First-principles data

| Formula | Symmetry | Case | measured | Functional | Remark | Result |
|---|---|---|---|---|---|---|
| Ta$_{3}$Ni$_{2}$ | I4/mmm, tetragonal | - | - | HSE06 | - | volume 15.1 A^3/atom |
| ordered Mg$_{0.5}$Zn$_{0.5}$I$_{1.5}$Br$_{0.5}$ | P1, triclinic | - | - | HSE06+D3(BJ) | - | volume 35.7 A^3/atom |
| MgCN$_{2}$ | R$\bar{3}$m, rhombohedral | +1% [0001] uniaxial strain, lateral dimensions fixed | - | GW (G₀W₀@r2SCAN) | - | theoretical VBM–CBM gap 6.43 eV |
| YIn$_{3}$GaN$_{5}$ | R3m, rhombohedral | with the lattice vectors of ScIn$_{3}$GaN$_{5}$ | - | r2SCAN+rVV10 | - | theoretical VBM–CBM gap 0.77 eV |
| La2Zn2Al4SiGe | Amm2 | - | - | optB86b-vdW | - | volume 19.7 A^3/atom |
| Mg4ZnO5 | R-3m | - | - | PET-OMAD-S (machine-learned potential) | without LO-TO splitting | highest Γ-point phonon frequency 666 cm^-1 |
| face-centered cubic Ir | - | under biaxial strain of +1.6% in the (111) plane, other dimensions fixed | Ir (Fm-3m): product of resistivity and mean free path = 3.8 10⁻¹⁶ Ω m² (film, 295 K, by Fuchs' model, Fuchs-Sondheimer fit of resistivity against thickness) | LDA | - | average DOS within approximately ±0.2 eV of the Fermi level 0.992 states/eV per atom; average band velocity magnitude at E$_{F}$ 7.412 10⁵ m/s; orientationally averaged unscreened plasma frequency 10.33 eV; intraband plasma frequency ω$_{p}$ (E ∥ ab) 10.33 eV; c-axis unscreened plasma energy 10.34 eV; orientationally averaged ρλ figure of merit 3.769 10⁻¹⁶ Ω m² |
| TaRhAuMn | I$\bar{4}$m2, tetragonal | - | - | PBEsol+SOC | - | average DOS within approximately ±0.4 eV of the Fermi level 0.635 states/eV per atom; highest spin moment of any atom 2.844 Bohr magnetons; maximum absolute site-resolved orbital moment m$_{orb}$ 0.055 Bohr magnetons |
| In2CoNiSb2 | R3m | +0.5% biaxial strain in the (10-10) plane | - | HSE06 | - | volume 19.5 A^3/atom |
| LiTaPtCd | F$\bar{4}$3m, cubic | - | - | PBEsol on HSE06 bands + spin-orbit coupling | - | isotropically averaged electron mobility μ$_{e}$ at 300 K 31.00 cm² V⁻¹ s⁻¹; one-third of the trace of the hole mobility tensor at 300 K 332.3 cm² V⁻¹ s⁻¹ |
| KGaSnS$_{4}$ | I$\bar{4}$, tetragonal | biaxial ε$_{∥}$ = +1.5%, (001) plane | - | PBEsol | - | volume 28.2 A^3/atom |
| Y$_{2}$ScZrP$_{4}$ | P2/m, monoclinic | - | - | OFR2 | - | average DOS within approximately ±0.2 eV of the Fermi level 0.224 states/eV per atom |
| RaP$_{2}$O$_{6}$ | P$\bar{3}$1m, trigonal | - | - | TASK | doubtful | harmonic average of the effective mass of holes over crystal directions 2.825 m_e |
| MoPt$_{2}$Au | P4/mmm, tetragonal | with the lattice vectors of MoPt$_{2}$Cu | - | r2SCAN | - | average DOS within approximately ±0.2 eV of the Fermi level 0.489 states/eV per atom; average band velocity magnitude at E$_{F}$ 5.636 10⁵ m/s |
| TiNbMoCu$_{5}$ | P4/mmm, tetragonal | - | - | PET-OMat-S (machine-learned potential) | - | Voigt–Reuss–Hill shear modulus 48.61 GPa; Young's modulus (Voigt–Reuss–Hill average) 132.0 GPa; elastic stiffness coefficient c$_{11}$ 195.1 GPa; elastic stiffness coefficient c$_{12}$ 141.0 GPa; elastic stiffness coefficient c$_{13}$ 139.1 GPa; elastic stiffness coefficient c$_{33}$ 168.2 GPa |
| VRu2Mg | Fm-3m | at 10 GPa | - | SCAN+rVV10 | - | theoretical VBM–CBM gap 0.00 eV |